{"compound": "trivanadium tetrasulfide (V₃S₄)", "space_group": "C2/m", "method": "r2SCAN", "mean atomic volume [Å³/atom]": 16.6, "measured": "volume 15.62 Å³/atom (diffraction)"}
{"compound": "LaRhF₆", "space_group": "R-3", "method": "r2SCAN", "shear modulus [GPa]": 11, "Young's modulus [GPa]": 27}
{"compound": "FePt₈", "space_group": "I4/mmm", "method": "r2SCAN", "magnetization M [μB per atom]": 0.66}
{"compound": "Zr₆ZnSn", "space_group": "Pm-3", "method": "isotropic Eliashberg theory in r²SCAN", "T_c obtained from the isotropic Eliashberg equations with the r²SCAN functional [K]": 3.9}
{"compound": "titanite-type CaAlSiO₄F", "method": "r2SCAN", "magnetization M [μB per atom]": 0.00}
{"compound": "stannite copper cadmium germanium selenide", "system": "(001)-oriented surface", "method": "r2SCAN", "ionization potential (IP) [eV]": 4.98}
{"compound": "hafnium diarsenide (HfAs₂)", "space_group": "Pnma", "method": "rev-vdW-DF2", "density [g/cm3]": 9.69, "energy relative to competing phases [meV per atom]": -32, "total density of states (TDOS) at E_F [per eV per atom]": 0.10}
{"compound": "BaAg2", "space_group": "Imma", "system": "(11-22) surface", "method": "r2SCAN", "vacuum work function [eV]": 2.65}
{"compound": "ScAsS₃", "space_group": "P2₁/m", "method": "r²SCAN+D4", "magnetization M [μB per atom]": 0.00}
{"compound": "Mg₂W₃O₈", "space_group": "P6₃mc", "method": "r²SCAN+U", "calculated band gap E_g [eV]": 2.77}
{"compound": "Zr6ReBi2", "space_group": "P-62m", "method": "PBEsol", "enthalpy of formation [eV/atom]": -0.34}
{"compound": "SrBiO₃", "space_group": "P2₁/c", "method": "AMSET without the carriers' screening of phonons (r²SCAN's bands fitted to HSE06's, with spin-orbit coupling)", "AMSET hole drift mobility at T = 600 K [cm2/V·s]": 6, "(S²σ)_max for hole doping (AMSET, T = 600 K) [μW/(cm K²)]": 9.8, "AMSET-predicted Seebeck coefficient α at n_h = 10¹⁹ cm⁻³ and T = 600 K [μV K⁻¹]": 477, "dimensionless figure of merit at 600 K, optimized over hole concentration, for an assumed phonon thermal conductivity": 0.44, "AMSET hole mobility along the second-best axis at 600 K [cm2/V·s]": 7, "polar optical phonon scattering rate of holes in the pure crystal at 600 K [per ps]": 340.5}
{"compound": "hexagonal Laves phase ReBe₂", "system": "gap: HSE06, wavelength: 193, period: 100, width: 30, height: 150", "method": "Meep, on r²SCAN", "extinction ratio of the wire grid at 193 nm [dB]": 19.3, "wire-grid polarizer transmittance at 193 nm [%]": 29}
{"compound": "Zr2TiRh3", "space_group": "Immm", "method": "r2SCAN", "density [g/cm3]": 8.79, "energy relative to competing phases [meV per atom]": -5, "cohesive energy E_c [eV/atom]": 6.28, "total density of states (TDOS) at E_F [per eV per atom]": 0.39}
{"compound": "Cs₂VCl₆", "space_group": "Fm-3m", "system": "(111)-oriented surface", "method": "r2SCAN", "ionization potential (IP) [eV]": 6.01}
{"compound": "RbY₃Te₄", "space_group": "P6₃/mmc", "method": "PBEsol", "shear modulus [GPa]": 18, "Young's modulus [GPa]": 48}